Computed values

Task: estimate the GFN1-xTB (tight binding) result for BiSe2 in No. 12 (+1.5% biaxial strain in the (001) plane).
Answer: ΔE vs. the undeformed cell 4.677 meV/atom and half-trace of the in-plane stress tensor (compression negative) 2.074 GPa

Q: What does r2SCAN+rVV10 give for Ta2MoS4Se2 in No. 187 (-1.5% biaxial strain in the (0001) plane)?
A: The DOS near EF (about ±0.2 eV) is 0.554 states/eV per atom, the ΔE vs. the undeformed cell is 7.706 meV/atom and the half-trace of the in-plane stress tensor (compression negative) is -3.922 GPa.

Task: estimate the HSE06 result for AgAuCu3In in No. 164 (P-3m1 order with 0% unlike pairs) (remark: doubtful: it includes the strain energy of another functional's geometry).
Answer: energy per atom referenced to the P3m1 atomic arrangement 25.04 meV/atom

Q: What does r2SCAN+D3(BJ) give for PtSn2Nb2S10 in No. 164?
A: The DOS near EF (about ±0.4 eV) is 0.259 states/eV per atom.

Experiment gives Bi3O4Cl (C2/c) a volume of 18.66 Å³/atom (293 K, diffraction).
Q: What does MACE-MPA-0 (machine-learned potential) give for Bi3O4Cl in No. 123?
A: The V/N is 18.2 Å3/atom.

Task: estimate the PBEsol result for Sr4Ni3As in Pmm2.
Answer: lowest zone-center optical phonon frequency (negative if imaginary) 43.28 1/cm

Q: What does rVV10 give for C4H12Br4FeP in F-43m (at 1 GPa)?
A: The V/N is 13.8 Å3/atom.

Task: estimate the PET-MAD-S 1.6 (machine-learned potential) result for Cd2Al3GaS8 in No. 5.
Answer: ΔHf -1.11 eV atom⁻¹

Task: estimate the r²SCAN result for CrAg2 in No. 63 (remark: not the ground state).
Answer: V/N 17.2 Å3/atom

Task: estimate the PBEsol+D3(BJ) result for Ag2In2GaSn3 in No. 21 (+2% biaxial strain in the (100) plane) (remark: doubtful).
Answer: DOS near EF (about ±0.2 eV) 0.344 states/eV per atom

Task: estimate the HSE06 result for BaYTi2O6 in No. 123.
Answer: computed energy band gap 0.00 eV

Q: What does MS-PBEl give for Ga4TiO8 in No. 12?
A: The computed minimum direct band gap is 2.934 eV.

Q: What does HSE06 give for MgPbSe2 in No. 122?
A: The ΔHf is -0.87 eV atom⁻¹.

Task: estimate the PBEsol result for NbV3Co4Si4 in Pm.
Answer: DOS near EF (about ±0.4 eV) 0.706 states/eV per atom

Task: estimate the PET-OMat-S (machine-learned potential) result for Zn6S3Se2Te in No. 160.
Answer: lowest zone-center optical phonon frequency (negative if imaginary) 30.69 1/cm

Task: estimate the r2SCAN+D3(BJ) result for NbSnS2Se2 in No. 12 (+3% shear strain between [010] and [001]).
Answer: avg. NN distance rNN 2.554 angstrom, smallest first-neighbour distance of niobium 2.487 angstrom and maximum first-shell bond length around niobium 2.606 angstrom